Computed values

rhombohedral SnSc₂CdO₆ (R3), -0.5% uniaxial strain along [0001] / r²SCAN / lattice constant a 5.441 Å / cell length c 14.49 Å / density 5.593 g/cm3 / mean nearest-neighbour (NN) spacing 2.074 Å / minimum distance from Sc to its nearest neighbors 2.057 Å / longest center-to-vertex distance in the Sc coordination polyhedron 2.212 Å
In2Ga4AlP7 (R3m) / HSE06 / lattice constant a 3.950 Å / cell length c 67.94 Å / density 4.083 g/cm3 / mean nearest-neighbour (NN) spacing 2.386 Å / minimum distance from P to its nearest neighbors 2.357 Å / longest center-to-vertex distance in the P coordination polyhedron 2.551 Å
cubic CuNi₄Ti (F4̄3m), at 10 GPa / r²SCAN / lattice constant a 6.434 Å / density 8.635 g/cm3 / mean nearest-neighbour (NN) spacing 2.399 Å / mean distance between the copper site and the 16 closest atoms 2.696 Å
triclinic C₆H₆BIO₂ (P1̄) / HSE06+D3 / lattice constant a 4.867 Å / b-axis lattice constant 7.197 Å / cell length c 11.13 Å / density 2.127 g/cm3 / mean nearest-neighbour (NN) spacing 1.177 Å / minimum distance from B to its nearest neighbors 1.364 Å; vs experimental value: a = 4.913, b = 7.259, c = 11.19 Å (single crystal, 193 K, single-crystal X-ray diffraction, on the paper's own axes)
monoclinic BiSnIn (Cm) / GGA-PBEsol / lattice constant a 7.368 Å / b-axis lattice constant 4.219 Å / cell length c 6.328 Å / density 8.079 g/cm3 / mean nearest-neighbour (NN) spacing 3.080 Å / conventional unit-cell parameter β 112.4 deg
orthorhombic Ge₄SiC₃ (Pmm2), at 4 GPa / r2SCAN+rVV10 / lattice constant a 3.352 Å / b-axis lattice constant 6.312 Å / cell length c 5.919 Å / density 4.703 g/cm3 / mean nearest-neighbour (NN) spacing 1.902 Å / minimum distance from Si to its nearest neighbors 1.918 Å
Fe2Pd12ZnHg (I4/mmm), no spin / GGA-PBEsol / lattice constant a 5.437 Å / cell length c 15.43 Å / density 12.05 g/cm3 / mean nearest-neighbour (NN) spacing 2.661 Å
monoclinic C₄H₁₀Cl₂N₁₀Zn (C2/c), at 8 GPa / r2SCAN+rVV10 / lattice constant a 11.99 Å / b-axis lattice constant 8.694 Å / cell length c 10.13 Å / density 2.429 g/cm3 / mean nearest-neighbour (NN) spacing 1.240 Å / minimum distance from Zn to its nearest neighbors 1.957 Å; vs experimental value: C4H10Cl2N10Zn (C2/c): a = 13.358, b = 9.694, c = 10.999 Å (single crystal, 120 K, single-crystal X-ray diffraction, on the paper's own axes)